Computed values

We ran HSE03+SOC on SSnTe [R-3m, #166] (remark: doubtful: it includes the strain energy of another functional's geometry) and found that its E − E(P2/m) is 52.72 meV/atom.
When gallium aluminum nitride (GaAl4N5) [Imm2, #44] is calculated with DFT-PBEsol, the heat of formation is -1.32 eV per atom.
When Ir2Rh4Al3Sn3 [Pmmm] is calculated with DFT-HSE06, the calculated energy band gap is 0.00 eV.
We ran r²SCAN+rVV10 on the Nb-Mn-Ru-Ga compound NbMnRuGa [F-43m, #216] and found that its near-Fermi-level density of states (DOS, window half-width ≈ 0.2 eV) is 1.024 states/eV per atom, its mean Fermi speed is 2.623 10⁵ m/s, its degree of spin polarisation around EF is -10.32 % and its largest single-site spin moment (m_max) is 3.544 Bohr magnetons.
We ran HSE03 on Ge3In4PbTe4 [Pm, #6] (+2.25% (001) biaxial strain) and found that its calculated energy band gap is 0.00 eV.
When hafnium vanadium fluoride (HfVF6) [Fm-3m, #225] is calculated with WC, the polycrystalline shear modulus in the Voigt-Reuss-Hill approximation is 29.17 GPa, the VRH Young's modulus is 78.39 GPa, the c11 is 233.2 GPa, the c12 is 8.78 GPa, the c44 is 6.09 GPa and the largest single-site spin moment (m_max) is 2.683 Bohr magnetons.
We ran SevenNet-l3i5 (machine-learned potential) on bismuth nickelate [Imma, #74] (remark: doubtful: it relaxed to a cell whose proportions differ from the given one's by over 8%) and found that its polycrystalline shear modulus in the Voigt-Reuss-Hill approximation is 22.82 GPa, its VRH Young's modulus is 61.31 GPa, its E − E(R-3c) is -11.87 meV/atom, its Hill-averaged Poisson ratio is 0.344, its longitudinal sound speed in the polycrystalline material is 3.335 km s⁻¹ and its polycrystalline shear wave velocity is 1.628 km s⁻¹.
When AsGaInP [Pmm2, #25] (-1.6% (001) biaxial strain) is calculated with DFT-HSE06, the distance from indium to the furthest atom in its first coordination sphere is 2.595 Å and the εzz (z normal to the (001) plane) is 1.535 %.
We ran SG4 on barium palladium antimonide (BaPd2Sb2) [I4/mmm, #139] and found that its near-Fermi-level density of states (DOS, window half-width ≈ 0.2 eV) is 0.406 states/eV per atom.
We ran DFT-PBEsol on GeSeSnTe [R-3m, #166] (ordered, space group R-3m, 12% unlike pairs) and found that its atomic volume is 26.0 Å^3/atom.
We ran DFT-PBEsol on Ni2Cu4Al [R3m] (-2.4% biaxial strain in the (0001) plane) and found that its near-Fermi-level density of states (DOS, window half-width ≈ 0.2 eV) is 0.611 states/eV per atom, its largest single-site spin moment (m_max) is 0.236 Bohr magnetons, its strain energy is 14.91 meV/atom and its mean in-plane normal stress in the tension-positive convention is -9.129 GPa.
When strontium palladium silicide (SrPd2Si2) [P4/nmm, #129] (+2.25% shear deformation between [001] and [110]) is calculated with DFT-HSE06, the near-Fermi-level density of states (DOS, window half-width ≈ 0.2 eV) is 0.365 states/eV per atom.
We ran SevenNet-0 (machine-learned potential) on gadolinium oxychloride [P4/nmm, #129] (uniaxial strain ε = +1.5% along [001]) and found that its strain energy is 0.317 meV/atom and its uniaxial stress (tension positive) is 0.351 GPa.
When MnRh2In [P4/mmm] (+2% biaxial strain in the (001) plane, other dimensions held) is calculated with AM05, the near-Fermi-level density of states (DOS, window half-width ≈ 0.2 eV) is 0.732 states/eV per atom, the mean Fermi speed is 2.463 10⁵ m/s, the degree of spin polarisation around EF is 63.27 % and the largest single-site spin moment (m_max) is 3.729 Bohr magnetons.
When Hf3Cu2AgS8 [R-3m] is calculated with DFT (LDA) (remark: doubtful: it includes the strain energy of another functional's geometry), the heat of formation is -1.14 eV per atom.
When RbYIn2Cl6 [R3] is calculated with SevenNet-l3i5 (machine-learned potential), the softest optical mode frequency at q = 0 (negative if unstable) is 24.86 1/cm.
When Cs2H6Si [Fm-3m, #225] is calculated with PET-MAD-S 1.6 (machine-learned potential), the c11 is 16.77 GPa, the c12 is 15.04 GPa and the c44 is -5.91 GPa.
We ran PET-OMAD-S+D3(BJ) (machine-learned potential) on AsGa3In3NP4 [P1, #1] and found that its atomic volume is 20.6 Å^3/atom.
When chalcopyrite AgGaSe2 [I-42d] is calculated with DFT-r2SCAN (remark: doubtful: two programs disagree under PBEsol), the Im(ñ) at 589 nm is 0.347.
When zinc silicon phosphide [Aem2, #39] (fixed ZnGeP2 cell) is calculated with DFT-r2SCAN, the mean NN distance is 2.281 Å and the average Si-site bond length (4 nearest neighbors) is 2.298 Å.
When the Ir-Zn compound Ir3Zn2 [R-3m, #166] is calculated with PET-OMat-S (machine-learned potential), the softest optical mode frequency at q = 0 (negative if unstable) is 42.95 1/cm.
We ran DFT-r2SCAN on the Fe-Ir-Co compound Fe3Ir3Co8 [Cmmm, #65] (uniaxial strain ε = +1.5% along [010]) (remark: doubtful) and found that its strain energy is 1.245 meV/atom and its uniaxial stress (tension positive) is 2.294 GPa.
When the Ta-Nb compound Ta3Nb7 [C2/m, #12] is calculated with HISS, the near-Fermi-level density of states (DOS, window half-width ≈ 0.2 eV) is 1.181 states/eV per atom.
Experiment gives RhSn (P213) a volume of 16.90 Å³/atom (diffraction). When FeSi-type RhSn is calculated with PET-MAD-S 1.6 (machine-learned potential), the atomic volume is 17.1 Å^3/atom.
We ran DFT (LDA) on Hf2Se4TaTe2 [C2/m, #12] (+0.75% shear deformation between [010] and [001]) and found that its near-Fermi-level density of states (DOS, window half-width ≈ 0.2 eV) is 0.395 states/eV per atom.
We ran TASK on α-nitrogen [Pa-3, #205] (remark: doubtful) and found that its direction-averaged hole mass mh (harmonic mean) is 9.330 m_0.
In experiments on C2H3N (P21/c) at ambient pressure, the volume is 11.06 Å³/atom (201 K, diffraction). We ran r²SCAN+D3(BJ) on methyl cyanide [P21/c, #14] (external pressure of 6 GPa) and found that its atomic volume is 7.6 Å^3/atom.
When strontium cobalt tungstate [Fm-3m, #225] is calculated with DFT-PBEsol, the lattice parameter along the a axis is 7.862 Å, the density is 7.026 g/cm^3, the mean NN distance is 2.103 Å, the shortest center-to-vertex distance in the Sr coordination polyhedron is 2.780 Å and the distance from strontium to the furthest atom in its first coordination sphere is 2.780 Å.
We ran MACE-MPA-0 (machine-learned potential) on Ti4CoRh [P4/mmm] and found that its softest optical mode frequency at q = 0 (negative if unstable) is 94.45 1/cm.
We ran DFT-PBEsol on orthorhombic Al6Mn (uniaxial strain ε = -0.8% along [010]) and found that its atomic volume is 14.9 Å^3/atom.
We ran DFT-PBEsol on C2Ge3Si [Imm2, #44] (external pressure of 5 GPa) and found that its near-Fermi-level density of states (DOS, window half-width ≈ 0.2 eV) is 0.234 states/eV per atom.
When the W-Co-Cu compound WCo2Cu [I4/mmm, #139] (external pressure of 5 GPa) is calculated with DFT-PBEsol, the near-Fermi-level density of states (DOS, window half-width ≈ 0.4 eV) is 0.640 states/eV per atom.